DFT results

crystal, space group, system, functional, remark, result, lab value
tetragonal Co3Mn2Ru2Ni, P-4m2, -, WC, -, average volume per atom 11.3 Å3/atom, -
ZnCdS4, P21/c, -, PBEsol, -, average volume per atom 18.8 Å3/atom, -
monoclinic Hf3ZrS6Se2, C2/m, -, r²SCAN+rVV10, -, density 5.827 g/cm3; mean nearest-neighbor separation 2.558 Å; lattice parameter along the a axis 24.73 Å; unit-cell parameter b 3.668 Å; unit-cell parameter c 6.349 Å; β angle of the conventional unit cell 104.8 degrees, -
C6H5FN2, P-1, -, rVV10, doubtful, CBM effective mass 5.04 m₀, -
orthorhombic Rh5Al3, Cmmm, "(001) biaxial strain, ε∥ = +1%, ε⊥ = 0", MACE-MPA-0 (machine-learned potential), -, elastic strain energy 3.923 meV per atom; ⟨σ∥⟩ (tension positive) 4.386 GPa, -
double perovskite LiBa2O6I, -, -, PBEsol, -, longitudinal acoustic velocity (polycrystalline average) 4.924 km/s; transverse elastic wave velocity in the polycrystal 2.764 km/s; θD from elastic constants 384.7 K, -
tetragonal Os2PO5, I41/amd, -1% strain applied along the [001] axis, r²SCAN, doubtful, elastic strain energy 0.609 meV per atom, -
orthorhombic CdPb2ZnO4, Imm2, under 7.5 GPa pressure, HSE06, -, CBM effective mass 0.61 m₀, -
tetragonal CSe2, P42/mnm, -, HSE06+D3, -, density 2.649 g/cm3; mean nearest-neighbor separation 1.686 Å; lattice parameter along the a axis 5.770 Å; unit-cell parameter c 6.401 Å; first-shell ⟨d⟩ at the Se site 1.686 Å, -
Cs2SiF6, Fm-3m, -, SevenNet-l3i5 (machine-learned potential), -, average volume per atom 20.7 Å3/atom, volume = 19.52 Å³/atom (diffraction)
tetragonal BaSc2SnO6, P4/mmm, -, optB88-vdW, doubtful: it includes the strain energy of another functional's geometry, formation energy per atom -2.77 eV atom⁻¹, -
C38H22, P21/c, at 2 GPa, rVV10, doubtful: the cell isn't fully relaxed, average volume per atom 9.2 Å3/atom, "C38H22 (P21/c) at ambient pressure: volume = 10.64 Å³/atom (173 K, diffraction)"
orthorhombic CrRhNi2, F222, +2.4% (001) biaxial strain, r²SCAN, doubtful, average volume per atom 12.2 Å3/atom, -
Sc2S3, Fddd, -, HSE06, -, average volume per atom 21.3 Å3/atom, -
monoclinic BaHfAsPO8, Cm, +2.4% (100) biaxial strain, PBEsol, -, average volume per atom 15.7 Å3/atom, -
tetragonal SrPtCuGa2, P4/nmm, +0.5% (001) biaxial strain, PBEsol, -, theoretical E_gap 0.00 eV, -
tetragonal H4Pb2CuO4Br2, P4mm, -, SCAN, doubtful: it includes the strain energy of another functional's geometry, formation energy per atom -1.14 eV atom⁻¹, -
monoclinic Hf2ZrScNb4, Cm, -, PBEsol, -, formation energy per atom 0.10 eV atom⁻¹, -
trigonal C6H16ClN, P31c, under 0.5 GPa pressure, TM, -, theoretical E_gap 5.83 eV, -
hexagonal YAgAl, P-62m, -, PBEsol, -, formation energy per atom -0.46 eV atom⁻¹, -
trigonal Ba3SrPb2O6, P-3m1, -, LDA, -, theoretical minimum vertical band gap 2.629 eV, -
orthorhombic SrYAuS3, Cmcm, -, r²SCAN, -, average volume per atom 22.9 Å3/atom, -
cubic Al, Im-3m, -, r²SCAN, -, average volume per atom 16.1 Å3/atom, Al (Fm-3m): volume = 16.60 Å³/atom (diffraction)
CsSnSb, P63mc, -, vdW-DF-C09, without LO-TO splitting, highest phonon wavenumber at q = 0 (without LO–TO splitting) 169 1/cm, -
PtNi4, I4/m, "+2.4% biaxial strain in the (001) plane, other dimensions held", PBEsol+DMFT, -, largest persistent d-electron local moment in the paramagnet 0.362 Bohr magnetons; largest unscreened (instantaneous) d-shell local moment 1.056 Bohr magnetons; ratio of the quasiparticle effective mass to the band mass 2.197, -
tetragonal Zr2Mn, I4/mmm, -, PBEsol, -, electronic density of states near the Fermi level (within about 0.2 eV) 1.305 states/eV per atom; mean Fermi velocity ⟨vF⟩ 2.512 10⁵ m/s, -
orthorhombic SnGeSe2, Imma, -, PET-OMAD-S (machine-learned potential), -, total energy with respect to the R-3m-ordered phase 11.53 meV per atom, -
V5CuOs4, P4/mmm, on the lattice of V5CuFe4, PBEsol, -, mean nearest-neighbor separation 2.465 Å; ⟨d⟩ from the Os site to its 13 NNs 2.611 Å, -
rhombohedral TaIr3O8, R-3, -, SevenNet-0 (machine-learned potential), -, elastic stiffness c44 97.44 GPa; Poisson's ratio from the Hill-averaged bulk and shear moduli 0.355; longitudinal acoustic velocity (polycrystalline average) 5.663 km/s; transverse elastic wave velocity in the polycrystal 2.684 km/s; θD from elastic constants 412.1 K, -
monoclinic Pb5ZnSe6, C2/m, -, r²SCAN, -, formation energy per atom -0.62 eV atom⁻¹, -
Al3S2, R-3m, -, LDA, -, incompressibility 77 GPa, -
orthorhombic Hf2TiGe, Cmcm, -, LDA+SOC, -, electronic density of states near the Fermi level (within about 0.2 eV) 0.851 states/eV per atom, -